compound & space group & method & result & lab value \\
\hline
K$_{2}$Si$_{2}$O$_{5}$ & Cm & DFT (r2SCAN) & net magnetic moment 0.0 μB per atom & - \\
Mg2Zr4VN8 & I4/mmm & DFT (r2SCAN) & theoretical band gap 0.0 eV & - \\
As$_{4}$S$_{7}$ & P1 & r2SCAN+D4 & formation energy 0.0 eV per atom & - \\
BaLu$_{2}$O$_{4}$ & P2/c & DFT (r2SCAN) & volume 17 Å³ per atom & - \\
MnRu$_{2}$Te & Fm-3m & DFT (PBE) & theoretical band gap 0.0 eV & - \\
Sr2CrRuO6 & I4/m & DFT (r2SCAN) & net magnetic moment 0.0 μB per atom & - \\
U$_{2}$BeSi$_{4}$B$_{3}$ & Pmm2 & DFT (r2SCAN) & net magnetic moment 0.0 μB per atom & - \\
Sr2AsI & R-3m & HSEsol & theoretical least direct gap 2.22 eV; theoretical band gap with spin-orbit coupling 1.96 eV; density 4.48 g/cm³; energy above competing phases -51 meV/atom & - \\
Ti$_{2}$ON$_{2}$ & C2/c & hybrid DFT (HSE06) & formation energy -2.0 eV per atom & - \\
enargite-type Cu$_{3}$PS$_{4}$ & - & DFT (r2SCAN) & density 4.24 g/cm³; energy above competing phases -65 meV/atom; cohesive energy 3.73 eV/atom & - \\
CaMnTc2O6 & P2_1/m & r2SCAN+U & theoretical least direct gap 1.22 eV & - \\
MgFeF$_{5}$ & C2/c & r2SCAN+U & net magnetic moment 0.0 μB per atom & - \\
Ca$_{2}$Pt$_{2}$Cd & Immm & DFT (r2SCAN) & shear modulus 31 GPa; Young's modulus 83 GPa & - \\
Ag$_{2}$BiSe$_{2}$ & P-3m1 & DFT (r2SCAN) & volume 24 Å³ per atom & - \\
K$_{2}$PtZn & P-3m1 & r2SCAN+rVV10 & shear modulus 11 GPa; Young's modulus 29 GPa & - \\
LiCuFe2Te4 & I-42m & DFT (r2SCAN) & net magnetic moment 0.0 μB per atom & - \\
K$_{2}$MnS$_{2}$ & Ibam & DFT (PBE) & density 2.44 g/cm³; energy above competing phases -36 meV/atom; cohesive energy 3.39 eV/atom & - \\
MnFeP$_{4}$ & P2$_{1}$2$_{1}$2 & DFT (PBE) & density 5.00 g/cm³; cohesive energy 4.30 eV/atom; states at Fermi level 0.21 per eV per atom & - \\
CdI2-type MgI$_{2}$ & - & HSE06+D3 & volume 32 Å³ per atom & volume 34.18 Å³/atom (150 K, diffraction) \\
Sc3Rh5In2 & R-3m & DFT (r2SCAN) & shear modulus 76 GPa; Young's modulus 196 GPa & - \\
Ba$_{2}$CrO$_{3}$I & P4/nmm & r2SCAN+rVV10 & net magnetic moment 0.0 μB per atom & - \\
Ra2GdWO6 & Cmc21 & r2SCAN+U & largest atomic moment 6.83 μB; magnetisation 0.00 T & - \\
ordered TiNI$_{0.5}$Br$_{0.5}$ & P2/c & r2SCAN+rVV10 & density 4.61 g/cm³; energy above competing phases -3 meV/atom; cohesive energy 5.24 eV/atom & - \\
Gd$_{2}$Mg$_{3}$Al & R-3m & DFT (r2SCAN) & shear modulus 31.1 GPa; Young's modulus 77 GPa & - \\